* NaZr4S8 [P-3m1], no spin: PBE mean atomic volume 25.7 A^3/atom
* AuBiSr [P-6m2]: r2SCAN mean atomic volume 30.7 A^3/atom [observed: AuBiSr (P63/mmc): volume = 28.80 Å³/atom (diffraction)]
* BeCoLu [Pnma]: r2SCAN mean atomic volume 14.4 A^3/atom
* Nb3S6Sn [P6322]: r2SCAN+rVV10 mean atomic volume 20.9 A^3/atom